DFT results

| formula | space group | case | observed | theory | calculated energy gap [eV] |
|---|---|---|---|---|---|
| Zr3FeCu | C2/m | - | - | optPBE-vdW | 0.00 |
| Hf3Pt2Se10 | C2/m | sheet, 2 layers | - | HSEsol | 1.21 |
| chalcopyrite CdGeP2 | I-42d | - | band gap = 1.72 eV | DD-RSH-CAM | 1.57 |
| Au3Ag | I4/mmm | - | - | DFT-HSE06 | 0.00 |
| PdAgZn2(110) slab | P4/mmm | 6.0 Å film | - | DFT-HSE06 | 0.00 |
| Ca2Pd6Sn | P-3m1 | - | - | DFT (LDA) | 0.00 |
| TiCuB | Cmcm | (001) surface, 4.5 Å film | - | DFT (LDA) | 0.00 |
| Ca3Pt4Ga2(010) slab | C2/m | 6.4 Å film | - | WC | 0.00 |
| NiAgCu4(10-10) slab | P-3m1 | 9.0 Å film | - | DFT-r2SCAN | 0.00 |
| ScNiAl(10-10) slab | P-62m | 11.8 Å film | - | DFT-HSE06 | 0.00 |
| V4CoRu3 | Im-3m | - | - | HSEsol | 0.00 |
| Au4InSn2 | Pbam | - | - | HSE03 | 0.00 |